InAl₂Sb₃ (P1, No. 1), +3% strain applied along the [001] axis
functional: r2SCAN0
calculated minimum direct band gap: 2.232 eV

Co₆ZrSiGe₅ (P6mm, No. 183), under 2.5 GPa pressure
functional: PBEsol
atomic volume: 12.5 Å3/atom

Sc₂PCl₃ (P4/mmm, No. 123)
functional: PBEsol
remark: without LO-TO splitting
highest-frequency Γ mode without LO–TO splitting: 296 1/cm

Ti₃TaSi₈ (Cm, No. 8), +2.4% strain applied along the [010] axis
functional: PBEsol
atomic volume: 14.2 Å3/atom

PtPdCo2 (C2/m)
functional: EAM (force field)
Voigt–Reuss–Hill shear modulus: 66.84 GPa
Hill-averaged Young's modulus: 182.4 GPa
ν_VRH: 0.364
longitudinal wave velocity of the polycrystalline aggregate: 4.836 km s⁻¹
polycrystalline transverse sound velocity: 2.235 km s⁻¹
Debye temperature (elastic): 318.7 K

NaZnP (P4/nmm, No. 129), -3% strain applied along the [001] axis
functional: HSE06@PBE
calculated minimum direct band gap: 1.555 eV

Pb2SnTiO6 (P21/c)
functional: PBEsol
average distance from the Sn site to its 6 nearest neighbors: 2.058 Å

AuGaSeTe (R3m, No. 160), (0001) biaxial strain, ε∥ = +1%, ε⊥ = 0
functional: vdW-DF-cx
density of states N(E) averaged over approximately EF ± 0.2 eV: 0.192 states/eV per atom
⟨vF⟩: 3.749 10⁵ m/s

Ge2Sb2Se5 (Cm)
functional: HSE06
calculated E_gap: 0.21 eV

B₃P₂As (Cm, No. 8)
functional: r2SCAN+D3(BJ)
remark: doubtful: it includes the strain energy of another functional's geometry
formation energy: -0.35 eV per atom

Al2CS (P3m1)
functional: rSCAN
me*: 0.39 m_e

PbSnSe2Te, sheet
functional: optB86b-vdW
remark: doubtful
E_vac − EF: 5.46 eV

MgSn₃O₄ (Cm, No. 8)
functional: PBE+D3(BJ)
length of lattice vector b: 4.363 Å
unit-cell edge length c: 11.50 Å
density: 5.781 g cm⁻³
⟨dNN⟩: 2.099 Å
angle β between the conventional lattice vectors a and c: 99.79 degrees
distance from oxygen to the closest atom in its first coordination shell: 1.970 Å

GaAlNP (P3m1)
functional: PBEsol
bulk modulus: 110 GPa

MoSi2-type Au₂Al (I4/mmm, No. 139)
functional: r2SCAN
atomic volume: 16.4 Å3/atom

LiNaTa2O6 (R3)
functional: PBE
me*: 0.91 m_e

Zr₂TiGeO₈ (Cm, No. 8), +1% biaxial strain parallel to (100)
functional: rigid-ion Morse (force field)
elastic strain energy: 2.296 meV/atom
average of the two in-plane principal stresses (tension taken as positive): 2.716 GPa

KLiTa₂O₆ (R3, No. 146)
functional: PBEsol
lowest optical-branch frequency at the BZ center (negative for an imaginary mode): 33.17 1/cm
average ε∞: 5.077
directionally averaged long-wavelength refractive index: 2.253
Δn (ne − no): -0.031

Al₃S₄ (Fd3̄m, No. 227)
functional: PET-MAD-S 1.6 (machine-learned potential)
Voigt–Reuss–Hill shear modulus: 35.26 GPa
Hill-averaged Young's modulus: 92.62 GPa
stiffness matrix element C11: 114.7 GPa
stiffness matrix element C12: 66.66 GPa
stiffness matrix element C44: 45.60 GPa
ν_VRH: 0.313

Mn2AlAs3 (P-6m2), at 6 GPa
functional: PBE
calculated E_gap: 0.00 eV

L10 NiFe (P4/mmm, No. 123), +1.5% strain along the [100] axis, no transverse cell relaxation
functional: TPSS
net magnetization: 1.61 μB per atom
lab value: unstrained NiFe (alloy, Fm-3m): saturation moment per atom 1.64 μB (magnetic induction)

Sr2HfTiO6 (I4/m), -1.5% biaxial strain in the (001) plane, other dimensions held
functional: PBEsol
remark: doubtful
me*: 0.78 m_e

GeSe, sheet
functional: PBEsol
conduction band minimum below the vacuum level: 3.44 eV

AgLi₇O₄ (P2/m, No. 10)
functional: PBE
remark: doubtful: it includes the strain energy of another functional's geometry
formation energy: -1.38 eV per atom